revTPSS run on Ti₂Rh (space group I4/mmm) finished: volume = 14.9 Å³/atom
LDA run on HfLiZn (space group P-6m2) finished: volume = 15.6 Å³/atom
r²SCAN run on Li₅CuO₂Te (space group P4/mmm) finished: volume = 14.5 Å³/atom
r²SCAN+D4 run on ZnGa₂SiAs₃P (space group Cm) finished: volume = 21.2 Å³/atom
HSE06 run on Sc₂N (space group R-3m) finished: volume = 15.8 Å³/atom
r²SCAN+D3(BJ) run on MgTi₂Pd₃ (space group P4/mmm) finished: volume = 15.2 Å³/atom
HSE06 run on ScIr₂AuB₂ (space group Cmmm) finished: volume = 13.5 Å³/atom
GGA-PBEsol run on Ge₃Si₂ (space group R-3m), +3% (0001) biaxial strain finished: volume = 22.6 Å³/atom
SevenNet-0+D3(BJ) (machine-learned potential) run on Ca₂Mg₂SeS₃ (space group Amm2) finished: volume = 22.3 Å³/atom
r²SCAN run on Ba₃GeO (space group Imma) finished: volume = 31.0 Å³/atom
PET-MAD-S 1.6 (machine-learned potential) run on Ge5C (space group P21), +1.5% uniaxial strain along [010] finished: volume = 17.3 Å³/atom
MACE-MPA-0 (machine-learned potential) run on Fe₂Ni (space group Cmmm) finished: volume = 11.6 Å³/atom
MACE-MPA-0 (machine-learned potential) run on HfV₂Pd₂ (space group Cmcm) finished: volume = 15.7 Å³/atom
PET-MAD-S 1.6 (machine-learned potential) run on In4P3Sb (space group Amm2), +1.5% biaxial strain in the (100) plane finished: volume = 28.4 Å³/atom
GGA-PBEsol run on Ag₈Al (space group I4/mmm) finished: volume = 16.5 Å³/atom
MACE-MPA-0 (machine-learned potential) run on In₄BiSb₃ (space group I4mm), pressurized to 1.5 GPa finished: volume = 29.4 Å³/atom
GGA-PBEsol run on Ti₅Ga (space group Cmmm), [001] axis strained uniaxially by +1% finished: volume = 16.1 Å³/atom
OFR2 run on CuCd₂GaTe₄ (space group I-4) finished: volume = 30.2 Å³/atom
PET-MAD-S 1.6+D3(BJ) (machine-learned potential) run on SbSeS (space group Cm) finished: volume = 26.7 Å³/atom
MACE-MPA-0+D3(BJ) (machine-learned potential) run on C₂BiO₃ (space group C2/m) finished: volume = 14.5 Å³/atom
GGA-PBEsol run on SiSe2 (space group P42/mnm) finished: volume = 20.9 Å³/atom; vs experiment: SiSe2 (Ibam): volume = 28.25 Å³/atom (diffraction)
PET-OMat-S+D3(BJ) (machine-learned potential) run on Ga2Al5N7 (space group R3m) finished: volume = 10.7 Å³/atom
LDA run on ZrPtS₃Te (space group P3m1), +1% (0001) biaxial strain finished: volume = 21.3 Å³/atom
GGA-PBEsol run on Mg₂NiCu (space group Fm-3m) finished: volume = 14.3 Å³/atom
LDA run on Re₇Os (space group P-6m2) finished: volume = 14.1 Å³/atom
HISS run on cobalt monosilicide (space group Pnma) finished: volume = 10.9 Å³/atom
GGA-PBEsol run on Sc4PN3 (space group Pm-3m) finished: volume = 13.0 Å³/atom
LDA run on MgCd₄S₅ (space group I-4m2) finished: volume = 24.0 Å³/atom
Stillinger-Weber (force field) run on Zn₃S₂Se (space group Cmc2₁) finished: volume = 21.0 Å³/atom
r²SCAN run on beta-tungsten monoboride finished: volume = 10.4 Å³/atom; vs experiment: WB (I41/amd): volume = 10.27 Å³/atom (diffraction)
MACE-MPA-0 (machine-learned potential) run on Zr2MnZn3 (space group R-3m) finished: volume = 16.5 Å³/atom
r²SCAN run on Pt₃Ge (space group I4/mcm) finished: volume = 15.3 Å³/atom